Computed values

hexagonal CePO4 | r2SCAN+rVV10 | calculated energy band gap: 1.01 eV
Cu6CdFe2Sn3S12 (I-4) | r²SCAN | largest atom-resolved magnetic moment: 3.24 Bohr magnetons | saturation magnetic polarisation Js: 0.00 T | energy of the lowest non-ferromagnetic order relative to the ferromagnetic state: -6 meV per magnetic atom
Sc3CO2 (Immm) | r2SCAN with the coupling to phonons | r2SCAN Sommerfeld coefficient: 3.98 mJ/(mol K²)
V2CoNa2O7 (P-42_1m) | r2SCAN+U (remark: the magnetic order is undecided) | net spin moment: 0.25 μ_B/atom
ZnInGaTe4 (I-4), (101) surface | r²SCAN | surface energy σ: 0.35 J/m²
Ta3InN4 (Pm-3m) | r²SCAN | plasma frequency anisotropy ωp,mid/ωp,max along the principal axes: 1 | solar absorption efficiency of a flat surface: 14 % | T_vis (daylight, 10 nm thick film): 48 % | plasmonic quality factor −ε1/ε2 at 633 nm: 4.43 | 633 nm reflectivity: 91 % | reflectance difference between polarizations at 633 nm: 0 points
Ba4Cu3Mn2O4S4 (Ibam) | r²SCAN | volume per atom: 17.9 A^3/atom
BiPd2Ca2(110) surface (Fdd2) | r²SCAN | surface energy σ: 0.71 J/m²
Sc2GeTe4 (C2/m) | r²SCAN | bulk modulus K: 41 GPa
BiTbSe3 (R3m) | full matrix elements in PBEsol, on HSE06's bands | electron mobility calculated with full electron–phonon matrix elements: 100 cm² V⁻¹ s⁻¹
Cd3Te2S (P3m1) | r²SCAN | volume per atom: 31.8 A^3/atom
Sn4Au4Ba3 (Immm) | r²SCAN | bulk modulus K: 54 GPa
Ni3TlO6 (Cmcm), gap: own, wavelength: 365, period: 100, width: 30, height: 150 | Meep, on r2SCAN | extinction ratio of the wire grid at 365 nm: 19.5 dB | WGP transmittance at 365 nm: 66 %
Al3Ru2 (I4/mmm) | PBEsol | ρ(300 K) for 8 nm × 8 nm wire: 15.6 μΩ·cm
AlFe6Ge (P4/mmm) | r²SCAN | net spin moment: 1.84 μ_B/atom
AlCu2Se3 (Cc) | r²SCAN (remark: without scattering by electrons; metallic, and in good metals electrons carry most of the heat; the lattice part leaves out scattering by electrons, so may be too high) | a-axis lattice thermal conductivity at 300 K (r2SCAN, phonon BTE): 8.12 W m⁻¹ K⁻¹ | κph(300 K) parallel to b from the Peierls–Boltzmann equation at the r²SCAN level: 7.62 W m⁻¹ K⁻¹ | c-axis κ_lat at 300 K from first-principles Boltzmann transport (r²SCAN): 8.67 W m⁻¹ K⁻¹ | κL (avg., isotopically pure, 300 K, r2SCAN-BTE): 8.15 W m⁻¹ K⁻¹ | phonon thermal conductivity κph in the direction where it is highest, from the Boltzmann equation with r2SCAN at 300 K: 8.74 W m⁻¹ K⁻¹
Ba3InN (Imma) | rev-vdW-DF2 | volume per atom: 33.8 A^3/atom
Ta2ScC3 (Immm) | r²SCAN | volume per atom: 11.4 A^3/atom
Sc3SeS2 (P6_3/mmc) | r²SCAN | density: 4.14 g/cm^3 | energy above the convex hull of competing phases: 28 meV atom⁻¹ | N(EF): 0.63 per eV per atom
eta-Mn3N2(112) surface | r²SCAN | surface energy σ: 1.54 J/m²
In5Sc3O12 (Ia-3d) | G0W0 with spin-orbit coupling | calculated energy band gap: 3.58 eV
Sn3GaSc2 (I4_1/amd) | r²SCAN | net spin moment: 0.00 μ_B/atom
Li3Nb3TeO12 (P1) | r²SCAN | shear modulus G: 85 GPa | E: 206 GPa
M'-type TaYO4 | r2SCAN+rVV10 | volume per atom: 12.1 A^3/atom [experiment: volume = 12.21 Å³/atom (diffraction)]